{"formula": "CsRbHg2Bi2", "sg": "P4mm", "xc": "MACE-MPA-0 (machine-learned potential)", "bulk modulus B_0 [GPa]": 13}
{"formula": "InB4P4Sb", "sg": "I-4", "xc": "GGA-PBEsol", "remark": "without LO-TO splitting", "maximum zone-center phonon frequency (no LO-TO splitting) [cm-1]": 710}
{"formula": "scheelite WSrO4", "xc": "HSE06+BSE", "binding energy E_bind of the lowest momentum-direct exciton [eV]": 1.814, "excitation energy of the lowest-lying bright excitonic state [eV]": 4.601, "refractive index at 589 nm including excitonic effects": 1.948, "expt.": "refractive index = 1.8696 (scheelite, at 546.1 nm, in the basal plane)"}
{"formula": "BeSO4", "sg": "I-4", "case": "under 1.5 GPa", "xc": "AM05", "mean atomic volume [Å^3/atom]": 11.6, "expt.": "BeSO4 (I-4) at ambient pressure: volume = 11.59 Å³/atom (diffraction)"}
{"formula": "Al2MgSe4", "sg": "P-42m", "xc": "r2SCAN+D3(BJ)-ATM", "E_f [eV atom⁻¹]": -1.14}
{"formula": "ZnSrTeO5", "sg": "C2/c", "xc": "EV93", "mean high-frequency relative permittivity": 3.586, "orientationally averaged refractive index in the long-wavelength limit": 1.894}
{"formula": "ordered In0.25Al0.75P0.75As0.25", "sg": "Pmm2", "case": "under biaxial strain of +0.75% in the (001) plane", "xc": "TM", "calculated minimum direct band gap [eV]": 1.511}
{"formula": "Al2GaIn3N6", "sg": "P3m1", "xc": "optPBE-vdW", "directionally averaged hole effective mass (harmonic mean) [m₀]": 0.342, "Hill-averaged shear modulus G_H [GPa]": 71.32, "modulus of elasticity (Hill average) [GPa]": 183.7, "C11 [GPa]": 241.3, "C12 [GPa]": 95.22}
{"formula": "Ba2SrNa", "sg": "Pmmm", "case": "on the lattice of Ba2SrCa", "xc": "GGA-PBEsol", "calculated E_g [eV]": 0.00}
{"formula": "SnCoCe3", "sg": "Pm-3m", "xc": "PET-OMat-S (machine-learned potential)", "polycrystalline longitudinal sound velocity [km/s]": 3.324, "v_t (polycrystal) [km/s]": 1.577, "θ_D^el [K]": 176.0}
{"formula": "Sn4AuCuMg2Ba4", "sg": "Imm2", "xc": "r2SCAN+SOC", "mean atomic volume [Å^3/atom]": 33.3}
{"formula": "Ba4Mg4CuAg3", "sg": "I4mm", "xc": "rVV10", "remark": "doubtful: it includes the strain energy of another functional's geometry", "ΔE_mix vs. P4/nmm BaMgCu and P4/nmm BaMgAg [meV atom⁻¹]": 3.020}